compound & symmetry & case & functional & remark & result & expt. \\
\hline
SiGe & #1 & neutral vacant Ge site (VGe) (site 1 of 4), Ge-rich case, periodic cell with 32 atoms & MACE-MPA-0 (machine-learned potential) & - & defect formation enthalpy ΔH$_f$ 2.41 eV & - \\
W$_2$MoN$_3$(11$\bar{2}$0) slab & #187 & t$_{film}$ = 4.3 Å & r²SCAN & - & N(E) within ~0.2 eV of E$_F$ 0.606 states/eV per atom & - \\
CaCl2 & R-3m & sheet, 2 layers & HSE06@PBE & - & ionization potential 9.01 eV & - \\
Ta$_4$Co$_8$AlAg$_3$ & #139 & - & GGA-PBE & - & energy of mixing ΔE$_{mix}$ (reference states: TaCo$_2$Ag and TaCo$_2$Al, both in space group P4/mmm) 6.550 meV/atom & - \\
PtPd$_3$Ni$_2$Si$_3$ & #38 & - & MACE-MPA-0 (machine-learned potential) & - & volume per atom 13.4 Å3/atom & - \\
GeSi$_4$C & #156 & As substituting for Ge (AsGe), (0001) biaxial strain ε$_∥$ = -2% (ordered-cell indexing), 1 of 4 sublattice sites & GGA-PBEsol & - & N(E) within ~0.4 eV of E$_F$ 0.186 states/eV per atom & - \\
LiGaS$_2$ & #122 & Cl substituting for S (ClS), 1 in every 16 substituted & GGA-PBE & - & cell parameter a 5.623 Å; c lattice constant 10.68 Å; average bond length at the dopant site (4 nearest neighbors) 2.524 Å; relative change in mean atomic volume 1.536 % & - \\
Zn$_2$STe(11$\bar{2}$0) slab & #160 & t$_{film}$ = 6.1 Å & GGA-PBEsol & - & ionization potential 5.52 eV & - \\
CaCd$_3$ & - & (111) thin film, ca. 13 Å thick & GGA-PBEsol & - & cell parameter a 6.444 Å; ⟨d$_{NN}$⟩ 3.127 Å; thickness between the outermost atoms 10.79 Å & - \\
MgCuAs & #129 & Ni substituting for Cu (NiCu), 1 in every 8 substituted & GGA-PBE & doubtful & N(E) within ~0.4 eV of E$_F$ 0.169 states/eV per atom & - \\
Al & - & (110) thin film, ca. 10 Å thick & GGA-PBEsol & - & cell parameter a 2.838 Å; unit-cell edge length b 4.014 Å; ⟨d$_{NN}$⟩ 2.783 Å; thickness between the outermost atoms 8.379 Å & - \\
Hf$_2$AuCuSi$_4$ & #115 & Ag substituting for Cu (AgCu), 1 in every 4 substituted & AM05 & - & N(E) within ~0.4 eV of E$_F$ 0.353 states/eV per atom & - \\
Li$_2$GeO$_3$(110) slab & #36 & t$_{film}$ = 4.8 Å & RPBE & doubtful: it includes the strain energy of another functional's geometry & surface formation energy 0.90 J m⁻² & - \\
Ta$_2$V(001) slab & #69 & t$_{film}$ = 19.9 Å & GGA-PBE & doubtful: it includes the strain energy of another functional's geometry & surface formation energy 2.21 J m⁻² & - \\
ZrSSe & #160 & freestanding sheet, layer count 3 & r²SCAN & - & calculated energy gap 0.53 eV & bulk ZrSSe (alloy, P-3m1): band gap = 1.32 eV (optical absorption) \\
CdZn4SSe4 & Cm & neutral Se interstitial, 30-atom cell & PBE0@PBE & - & calculated largest energy gap near the Fermi level 2.723 eV; calculated electronic gap between occupied and empty levels 2.723 eV & - \\
Cd$_3$HgSe$_4$ & #215 & - & HSE06 & doubtful: it includes the strain energy of another functional's geometry & energy of mixing ΔE$_{mix}$ (reference states: HgSe and CdSe, both in space group F$\bar{4}$3m) 3.709 meV/atom & - \\
TaWMo2N4 & P3m1 & neutral C interstitial, 32-atom cell, from the pure elements & LDA & doubtful: it includes the strain energy of another functional's geometry & defect formation enthalpy ΔH$_f$ 4.11 eV & - \\
Ge$_3$Si(10$\bar{1}$0) slab & #186 & H-capped slab of thickness 13.7 Å & TPSS & - & calculated E$_g$^dir 0.689 eV & - \\
Sc$_2$YInO$_6$ & #146 & - & MACE-MPA-0+D3(BJ) (machine-learned potential) & - & G$_H$ 69.64 GPa; VRH-averaged elastic modulus E 182.4 GPa; maximum zone-centre phonon frequency ω$_{max}$ of the modelled cell 602.6 1/cm; energy of mixing ΔE$_{mix}$ (reference states: ScInO$_3$ and ScYO$_3$, both in space group R32) -1.122 meV/atom; ν (Hill average) 0.310; polycrystalline longitudinal sound velocity 7.067 km/s & - \\
HfWCGe & #160 & O substituting for C (OC), 1 in every 7 substituted & LDA & doubtful: it includes the strain energy of another functional's geometry & substitution energy E$_{sub}$ -1.62 eV & - \\
LiLaVO$_4$(100) slab & #129 & t$_{film}$ = 7.6 Å & HSE03 & - & net magnetization 0.14 μB/atom & - \\
W$_2$MoS$_4$Se$_2$ & #8 & - & rev-vdW-DF2 & doubtful: it includes the strain energy of another functional's geometry & formation energy from the elements -0.90 eV atom⁻¹ & - \\
GaS & - & sheet & GGA-PBE & - & ionization potential 6.27 eV & - \\
In$_4$Al$_3$GaSe$_{12}$ & #146 & neutral vacant In site (VIn) (site 3 of 4), 40-site supercell, all Δμ = 0 relative to the elemental phases & PET-OMat-S (machine-learned potential) & - & defect formation enthalpy ΔH$_f$ 3.18 eV & - \\
Mg$_3$CdF$_8$ & #47 & neutral interstitial H atom ($\mathrm{H_{i}}$), 36-atom simulation cell & GGA-PBEsol & doubtful & total spin magnetic moment of the cell 0.333 μ_B; largest on-site spin moment 0.074 μ_B & - \\
CsLuS$_2$ & #166 & - & MACE-MPA-0 (machine-learned potential) & - & volume per atom 28.2 Å3/atom & - \\
Mo2CoS4 & C2/m & (100) surface, 11.3 Å film & r²SCAN & - & N(E) within ~0.2 eV of E$_F$ 0.538 states/eV per atom & - \\
In2GaAlN4 & Pm & - & PET-OMAD-S (machine-learned potential) & - & transverse elastic wave velocity in the polycrystal 3.508 km/s; Debye temperature from elastic constants 495.2 K & - \\
Sn$_2$SiGeO$_8$ & #71 & neutral vacant O site (VO) (next to 1 Ge, 1 Si and 1 Sn), 24-site supercell, all Δμ = 0 relative to the elemental phases & MACE-MPA-0 (machine-learned potential) & - & defect formation enthalpy ΔH$_f$ 3.83 eV & - \\
Ca$_2$CrWO$_8$ & #119 & - & r²SCAN & - & volume per atom 14.3 Å3/atom & - \\
CdGeBr$_4$Cl$_2$ & - & freestanding sheet & r²SCAN & - & ionization potential 7.42 eV & - \\